Computed values

Compound  Symmetry  System  lab value  Theory  Remark  Result
LaIrRhO₆  #149  -  -  DFT (r2SCAN)  not the ground state; doubtful  formation energy -1.7 eV/atom
FeF₃  #141  substitutional Co impurity at the Fe site, substituted fraction x = 1/8  -  DFT (PBEsol)  -  substitution energy 1.7 eV
TaMoS₂Se₂  #10  atomically thin sheet, 3 layers thick  -  N12  -  density of states within about 0.2 eV of the Fermi level 0.535 states/eV per atom
LaScFe2O6  R3  neutral La vacancy, 40-atom cell  -  r2SCAN+rVV10  -  net spin moment of the cell 37 μB; largest spin moment on one atom 3.956 μB
(100) Sr₂Pd₂Ag surface  #127  18.5 Å thick layer  -  DFT (LDA)  -  work function 2.7 eV
Ca4MgTe5  Immm  -  -  SevenNet-0 (machine-learned potential)  -  volume 32 Å³/atom
(110) CaYAuAg surface  #216  10.1 Å thick layer  -  hybrid DFT (HSE06)  -  calculated band gap 0.0 eV
1T-HfSe2  P-3m1  sheet, 2 layers  bulk HfSe2 (1T, P-3m1): smallest direct gap 2.02 eV (reflectivity)  r2SCAN+D3(BJ)  -  calculated smallest direct gap 1.789 eV
CaPdCuZn  R3m  (11-20) surface, 6.4 Å film  -  DFT (PBEsol)  doubtful  density of states within about 0.2 eV of the Fermi level 0.379 states/eV per atom
V₂ZnN  #194  neutral vanadium vacancy, 32-atom cell, chemical potentials of the pure elements  -  hybrid DFT (HSE06)  doubtful: it includes the strain energy of another functional's geometry  formation energy 2.1 eV
Cs3NaTe4  Immm  (010) surface, 9.7 Å film  -  SCAN+rVV10  doubtful: it includes the strain energy of another functional's geometry  surface energy 0.4 J/m2
CsK₂InCl₆  #146  neutral K-on-Cs antisite defect, 40-atom simulation cell  -  DFT (LDA)  -  calculated widest gap near the Fermi level 3.363 eV; calculated gap between filled and empty levels 3.363 eV
TaNiAl2  P4/mmm  (110) surface, 10.0 Å film  -  TASK  -  work function 4.1 eV
CsFeMo₂O₈  #147  neutral Fe-on-Mo antisite defect, 36-atom simulation cell  -  DFT (r2SCAN)  not the ground state  mean outward shift of the defect site's first shell of neighbours -0.116 Å; largest shift of a host atom 0.220 Å
chalcopyrite ZnSnP2  I-42d  W substituting for Sn, 1 in 8  -  DFT (r2SCAN)  -  lattice constant a 5.637 Å; lattice constant c 11.26 Å; mean distance from the doped site to its 4 nearest neighbours 2.368 Å; change in volume per atom -1.114 %
SnSi₆C₂Ge₅  #160  substitutional Ga impurity at the Si site (site 5 of 6), substituted fraction x = 1/18  -  DFT (PBEsol)  -  density of states within about 0.4 eV of the Fermi level 0.114 states/eV per atom